First-principles data

PW91 gives Cs2AgGaCl6 (P-3m1) (+2.4% uniaxial strain along [0001]) (remark: doubtful) a hole mass (harmonic mean over directions) of 4.439 m_e.
GGA-PBE gives ThCr2Si2-type BaPd2As2 (I4/mmm) (started as I4/mmm) an energy of formation of -0.80 eV per atom.
PBE+D3(BJ) gives TaReSSe3 (#156) a density of 9.027 g/cm³, a mean distance to the nearest neighbour of 2.510 Å, a lattice constant a of 3.343 Å, a lattice constant c of 12.09 Å and a mean distance from the Re site to its 6 nearest neighbours of 2.516 Å.
GGA-PBEsol predicts that sinoite (Si2N2O) has a volume of 11.8 Å³ per atom. Measurements on Si2N2O (Cmc21) find a volume of 11.76 Å³/atom (diffraction).
GW (G0W0@PBE) predicts that wurtzite ZnO (P63mc) (-1.5% uniaxial strain along [0001]) has a theoretical band gap of 2.09 eV. In experiments on unstrained ZnO (adamantine, P63mc), the band gap is 3.3 eV (300 K).
PBE0 gives SnSi2C3 (#44) a theoretical smallest direct gap of 2.695 eV.
r²SCAN gives Ru (Im-3m) (remark: doubtful: it includes the strain energy of another functional's geometry) an energy relative to the hcp structure of 672.3 meV/atom.
optB88-vdW predicts that ordered WSe1.25Te0.75 (#6) (remark: doubtful: it includes the strain energy of another functional's geometry) has an energy of formation of -0.33 eV per atom.
r²SCAN0 predicts that NaBiTi2O6 (P4mm) has a theoretical band gap of 5.23 eV. Measurements on Bi0.5Na0.5TiO3 (rhombohedral perovskite, R3c) find a band gap of 3.07 eV (powder, UV-vis absorption).
PET-OMAD-S (machine-learned potential) predicts that GeSi2O6 (C2) (-1.2% uniaxial strain along [001]) has an energy relative to the unstrained cell of 0.491 meV/atom and a uniaxial stress, positive in tension of -1.033 GPa.
r²SCAN gives rock-salt SnSe a shear modulus (Hill average) of 31.98 GPa, a Young's modulus (Hill average) of 80.04 GPa, an elastic constant C11 of 137.2 GPa, an elastic constant C12 of 11.91 GPa, an elastic constant C44 of 19.66 GPa and a Poisson's ratio (Hill average) of 0.252. Measurements on SnSe (α, Pnma) find a shear modulus of 16 GPa, a Young's modulus of 39 GPa and a Poisson's ratio of 0.22.
GW (G0W0@PBE) gives KO3Br (#160) (-1% biaxial strain in the (0001) plane) a theoretical band gap of 6.57 eV.
GGA-PBEsol predicts that Tc2N3F3 (#5) has a density of 5.024 g/cm³, a lattice constant a of 8.517 Å, a lattice constant b of 5.036 Å, a lattice constant c of 4.559 Å, a β of the conventional cell of 94.69 ° and a mean distance from the Tc site to its 5 nearest neighbours of 1.907 Å.
vdW-DF-C09 gives ordered W0.25Mo0.75S2 (#25) (-1% biaxial strain in the (010) plane) a theoretical band gap of 0.89 eV.
SevenNet-l3i5 (machine-learned potential) gives Fe2PtPd (#47) (remark: doubtful: it relaxed to a cell whose proportions differ from the given one's by over 8%) a volume of 14.2 Å³ per atom.
GGA-PBEsol gives SnWO5 (I4mm) a lowest optical phonon at the zone centre (negative if imaginary) of -156.5 cm⁻¹ and a mean electronic relative permittivity of 3.630.